First-principles data

| Compound | Symmetry | Case | Theory | Remark | Result | expt. |
|---|---|---|---|---|---|---|
| NiMoP2 | P63/mmc | neutral P-on-Mo antisite, 32-atom cell, from the pure elements | PBE+rVV10L | doubtful: it includes the strain energy of another functional's geometry | defect formation energy 3.55 eV | - |
| MgCdIn4O8 | F-43m | - | DFT-PBE | - | bulk modulus B0 128 GPa | - |
| GeSb2SeTe3 | - | neutral germanium-on-tellurium antisite defect (next to 3 Ge and 3 Sb) in a sheet, 28-atom host supercell | DFT (LDA) | - | computed max. energy gap near EF 0.287 eV; computed occupied-unoccupied gap 0.000 eV | - |
| (11-20) Pb2SSe surface | R-3m | thickness t = 8.5 Å | DFT-PBEsol | - | EA 3.54 eV | - |
| SnHfSiGeO8 | Imm2 | - | vdW-DF-cx | doubtful: it includes the strain energy of another functional's geometry | excess enthalpy over a mechanical mixture of Immm Sn2SiGeO8 and Immm Hf2SiGeO8 9.798 meV/atom | - |
| ZnMg3KAsO3 | Amm2 | - | WC | - | formation energy -1.57 eV atom⁻¹ | - |
| (100) Si3C2Ge surface | Imm2 | thickness t = 8.1 Å | MACE-MPA-0 (machine-learned potential) | - | specific surface energy 1.30 J m-2 | - |
| SnSiGe2 | Pmn2_1 | - | MACE-MPA-0 (machine-learned potential) | - | formation energy 0.06 eV atom⁻¹ | - |
| Hg2Cd2SeTe3 | Cm | - | Stillinger-Weber (force field) | - | volume 32.3 Å³/atom | - |
| CaFI | P6_3/mmc | - | r²SCAN+D3(BJ) | doubtful: it includes the strain energy of another functional's geometry | formation energy -2.95 eV atom⁻¹ | - |
| lanthanum copper germanide LaCu2Ge2 | I4/mmm | - | DFT-PBE | - | formation energy -0.56 eV atom⁻¹ | - |
| (11-20) indium mononitride surface | - | thickness t = 5.4 Å | DFT-PBE | - | computed Eg^dir 0.371 eV | bulk InN (P63mc): band gap 0.7 eV (photoluminescence) |
| BiSb3Se3Te3 | Cm | sheet, 2 layers | DFT-HSE06 | doubtful: the step to a band edge, which was taken from another method's bands, may not hold here | EA 4.68 eV | - |
| HfO2 | - | (001) film, about 10 Å thick, with S for the outermost O | DFT-PBEsol | - | mean nearest-neighbour (NN) spacing 2.114 angstrom; geometric thickness (center to center of the outermost atoms) 10.49 angstrom; minimum distance d_min from a substitution site to any atom in the rest of the slab 2.398 angstrom | - |
| zinc-blende CdSe | F-43m | (110) surface, 12.9 Å film | RPBE | - | E_vac − E_VBM 5.55 eV | CdSe (phase not stated): ionisation energy 6.62 eV (single crystal, (110) face, 1x1 surface) |
| (010) NiPtGeSi surface | Pmc2_1 | thickness t = 17.6 Å | DFT-PBEsol | - | specific surface energy 2.11 J m-2 | - |
| Al3Ga3P2As4 | P3m1 | - | PET-MAD-S 1.6 (machine-learned potential) | - | Voigt–Reuss–Hill shear modulus 42.98 GPa; E_VRH 107.3 GPa; single-crystal elastic constant C11 134.0 GPa; single-crystal elastic constant C12 47.54 GPa; single-crystal elastic constant C13 29.68 GPa; single-crystal elastic constant C33 156.5 GPa | - |
| MoWGeSi3 | P4mm | neutral germanium-on-molybdenum antisite defect, 24-atom cell, μi = μi(pure element) | DFT-PBE | doubtful: it includes the strain energy of another functional's geometry | defect formation energy 5.74 eV | - |
| NbWMo intermetallic | P3m1 | - | DFT-r2SCAN | - | mean density of states in a window of roughly ±0.2 eV centred on EF 0.457 states/eV per atom; Fermi-surface average of vF 8.014 10⁵ m/s | - |
| (110) elemental tantalum surface | Im-3m | thickness t = 18.6 Å | DFT (LDA) | - | workfunction 4.99 eV | work function 4.8 eV (bcc, single crystal, (110) face, thermionic emission) |
| Ga3InTeSe3 | P3m1 | neutral selenium vacancy (site 1 of 3), biaxially strained by -2.4% in the (0001) plane (ordered-cell indices), supercell of 32 atoms | DFT (LDA) | - | computed occupied-unoccupied gap 0.069 eV | - |
| ThCo2Sn2 | P4/nmm | - | DFT-PBEsol | - | computed band gap 0.00 eV | - |
| (110) Al2Ga2PN3 surface | Fmm2 | thickness t = 9.5 Å | DFT-PBE | - | specific surface energy 1.74 J m-2 | - |
| (11-20) Zn3Hg2S4Se surface | R3m | thickness t = 4.0 Å | DFT-PBEsol | - | specific surface energy 0.26 J m-2 | - |